hexagonal MgS (space group #186), -1% biaxial strain in the (0001) plane; PET-OMat-S (machine-learned potential); volume: 22.8 Å³/atom; vs experimental value: unstrained MgS (Fm-3m): volume = 17.61 Å³/atom (diffraction)
cubic ordered LaSb0.25P0.75 (space group #221); PBE; energy of formation: -1.44 eV/atom
monoclinic NbW2Mo (space group #10), +2% biaxial strain in the (001) plane, other dimensions held; r2SCAN; computed band gap: 0.00 eV
tetragonal perovskite BaTiO3, +3% biaxial strain in the (110) plane, other dimensions held; PBE; lowest optical phonon at the zone centre (negative if imaginary): -210.5 cm⁻¹